formula & space group & functional & result & observed \\
\hline
ilmenite-type sodium metaniobate & - & PBE & ρ_calc 4.103 g/cm³; average distance from each atom to its closest neighbor 1.997 Å; a-axis lattice constant 5.382 Å; lattice constant c 15.86 Å; average distance from Na to its 6 nearest neighbors 2.445 Å & a = 5.343, c = 15.649 Å (time-of-flight powder neutron diffraction); NaNbO3 (orthorhombic, Pbcm): density = 4.55 g/cm³ \\
As2Co3Mn3P & P-6 & PBE & ρ_calc 7.787 g/cm³; average distance from each atom to its closest neighbor 2.325 Å; a-axis lattice constant 6.017 Å; lattice constant c 3.554 Å; average distance from P to its 9 nearest neighbors 2.385 Å; average distance from As to its 9 nearest neighbors 2.458 Å & - \\
vacancy-ordered double perovskite rubidium chloroplatinate & - & PBEsol & ρ_calc 3.981 g/cm³; average distance from each atom to its closest neighbor 2.581 Å; a-axis lattice constant 9.884 Å; average distance from Rb to its 12 nearest neighbors 3.498 Å & density = 3.94 g/cm³ (290.65 K), a = 9.88 Å (K2PtCl6 type) \\
ordered Hf0.5Zr0.5Si0.25Ge0.75O4 & P-4m2 & PBEsol & ρ_calc 6.310 g/cm³; average distance from each atom to its closest neighbor 1.784 Å; a-axis lattice constant 6.657 Å; lattice constant c 6.183 Å; average distance from Si to its 4 nearest neighbors 1.645 Å; average distance from Ge to its 4 nearest neighbors 1.745 Å & - \\
AlGa2In3Sb6 & C2 & PBEsol & ρ_calc 5.425 g/cm³; average distance from each atom to its closest neighbor 2.707 Å; a-axis lattice constant 14.19 Å; lattice parameter b 6.304 Å; lattice constant c 8.970 Å; lattice parameter β (conventional cell) 108.7 deg & - \\
ordered CdTe0.25S0.75 & P-43m & PBEsol & ρ_calc 5.182 g/cm³; average distance from each atom to its closest neighbor 2.576 Å; a-axis lattice constant 5.998 Å; average distance from S to its 4 nearest neighbors 2.551 Å; average distance from Te to its 4 nearest neighbors 2.746 Å & - \\
Ge2PbSe4Sn & Pm & rVV10 & ρ_calc 5.989 g/cm³; average distance from each atom to its closest neighbor 2.727 Å; a-axis lattice constant 4.523 Å; lattice parameter b 4.141 Å; lattice constant c 11.65 Å; lattice parameter β (conventional cell) 90.41 deg & - \\
NbO8Ti2V & Cmm2 & PBEsol & ρ_calc 4.811 g/cm³; average distance from each atom to its closest neighbor 1.949 Å; a-axis lattice constant 6.530 Å; lattice parameter b 6.562 Å; lattice constant c 5.922 Å; average distance from V to its 6 nearest neighbors 1.960 Å & - \\